crystal & space group & case & functional & remark & result & experiment \\
\hline
HfTiO$_{4}$ & I-4m2 & neutral $\mathrm{Hf_{Ti}}$ center, 30-atom cell & DFT-r2SCAN & - & mean radial displacement of the defect's first coordination shell (positive outward) 0.077 Å; max. displacement of host atoms 0.098 Å & - \\
HfC(0001) & P6$_{3}$/mmc & 4.6 Å film & DFT-PBEsol & - & electron affinity 3.1 eV & - \\
CoCu$_{2}$(110) & I4/mmm & 8.7 Å film & DFT-PBEsol & - & WF 4.7 eV & - \\
Zr$_{2}$Ni & I4/mcm & under +1.2% of biaxial strain in the (001) plane & rSCAN & - & density of electronic states g(E) within roughly 0.4 eV on either side of the Fermi level 1.046 states/eV per atom & - \\
Mg2SnSiN4 & I-4 & neutral Sn vacancy, 32-atom cell, from the pure elements & PW91 & doubtful: it includes the strain energy of another functional's geometry & formation energy E$_{f}$ 6.7 eV & - \\
orthorhombic Mn2SeSO8 & Amm2 & - & rSCAN & - & highest spin moment of any atom 4.476 Bohr magnetons & - \\
K$_{2}$PbSiTe$_{4}$ & C2/m & - & PW91 & - & density of electronic states g(E) within roughly 0.4 eV on either side of the Fermi level 0.523 states/eV per atom & - \\
Si$_{2}$GeC & P6$_{3}$mc & $\mathrm{B_{C}}$ center, 1 in 8 & DFT (LDA) & doubtful: it includes the strain energy of another functional's geometry & substitutional energy -1.3 eV & - \\
PtAsBr & P3m1 & 2D slab, 1 layer & PBE+D3(BJ) & doubtful & ionisation energy 5.8 eV & - \\
willemite-II Si3N4 & I-43d & neutral Si vacancy, 28-atom cell & mBJ & - & net spin magnetic moment per cell 4 Bohr magnetons; highest spin moment of any atom 0.557 Bohr magnetons & - \\
LiGaSSe(100) & Pmn2$_{1}$ & 9.7 Å film & DFT-r2SCAN & - & ionisation energy 6.0 eV & - \\
fcc Ca(110) & - & 17.4 Å film & PBE+D3(BJ) & - & WF 2.8 eV & Ca (Fm-3m): work function = 2.76 eV (mean of literature values) \\
MoTiC$_{2}$ & P-6m2 & - & DFT-r2SCAN & - & atomic volume 12 Å3/atom & - \\
InGaP$_{2}$(100) & Pmn2$_{1}$ & 8.0 Å film & HSE06@PBE & - & calculated E$_{g}$ (direct) 2.039 eV & bulk InGaP2 (alloy, F-43m): band gap = 1.9 eV (295 K) \\
Sn$_{3}$GeTe$_{3}$SSe$_{4}$ & - & 2D slab & DFT-PBEsol & - & E$_{f}$ -0.2 eV/atom & - \\
BeSnP2 & I-42d & (110) surface, 7.6 Å film & DFT-PBE & - & calculated band-gap energy 0.7 eV & - \\
Ge$_{2}$SnSiO$_{8}$ & Immm & - & rev-vdW-DF2 & - & directional harmonic mean hole mass ⟨1/m$_{h}$*⟩⁻¹ 1.358 m_e & - \\
CdSiCS(11-20) & P3m1 & 6.7 Å film & DFT-PBEsol & - & average nearest-neighbor distance ⟨d$_{NN}$⟩ 2.011 Å; z$_{max}$ − z$_{min}$ of the slab's atomic positions 6.168 Å; smallest interatomic separation 1.777 Å & - \\
HgZn$_{5}$Se$_{2}$Te$_{4}$ & P3m1 & - & DFT (LDA) & - & calculated largest E$_{g}$ near the Fermi energy 0.374 eV; calculated ε(lowest unoccupied) − ε(highest occupied) 0.374 eV & - \\
ZrTi2TaVN5 & Imm2 & - & SCAN & - & density of electronic states g(E) within roughly 0.4 eV on either side of the Fermi level 0.430 states/eV per atom; DOS spin polarization near E$_{F}$ 7.43 %; highest spin moment of any atom 1.897 Bohr magnetons & - \\
ZrTa2C3 & P-3m1 & neutral Ta-on-Zr antisite, 24-atom cell & r2SCAN+rVV10 & - & density of electronic states g(E) within roughly 0.4 eV on either side of the Fermi level 0.293 states/eV per atom & - \\
Sr$_{2}$Pb$_{3}$(100) & P4/mbm & 16.9 Å film & DFT-PBEsol & doubtful: it includes the strain energy of another functional's geometry & γ$_{surf}$ 0.6 J m-2 & - \\
wurtzite SiC(11-20) & - & 6.2 Å film, hydrogen-capped & DFT-PBE & - & electron affinity 1.9 eV & - \\
SiGe(100) & Pmma & 7.9 Å film, hydrogen-capped & HSEsol & - & calculated band-gap energy 1.8 eV & Si0.5Ge0.5 (alloy, amorphous): optical gap = 1.43 eV (film, hydrogenated a-Si,Ge:H, about 50 at.% Ge, magnetron sputtered, Tauc plot) \\
Nb$_{2}$O$_{5}$(010) & Pmmn & 6.4 Å film & DFT (LDA) & - & calculated E$_{g}$ (direct) 2.728 eV & bulk Nb2O5 (orthorhombic, Pbam): band gap = 3.5 eV \\
ZrN & - & (10-10) film, about 8 Å thick, with Ta for the outermost Zr & DFT-PBEsol & - & WF 3.8 eV & - \\
HgZn$_{2}$S$_{2}$Se(100) & Imm2 & 5.9 Å film & DFT-PBEsol & - & ionisation energy 5.7 eV & - \\
Bi$_{2}$OS$_{2}$ & P4/nmm & 2D slab, 2 layers & DFT (LDA) & - & directional harmonic mean hole mass ⟨1/m$_{h}$*⟩⁻¹ 0.098 m_e & - \\
B2 ScRu & Pm-3m & (110) surface, 13.6 Å film & SevenNet-l3i5 (machine-learned potential) & - & γ$_{surf}$ 1.5 J m-2 & - \\
MoB & I41/amd & - & DFT-PBEsol & - & E$_{f}$ -0.6 eV/atom & formation enthalpy = -103.9 kJ/mol (powder, 298 K) \\
alpha-PbF$_{2}$(001) & - & 11.5 Å film & DFT-PBE & - & electron affinity 2.2 eV & - \\
Sn$_{2}$SiGeO$_{8}$ & Pmmm & - & rigid-ion Morse (force field) & - & atomic volume 10 Å3/atom & - \\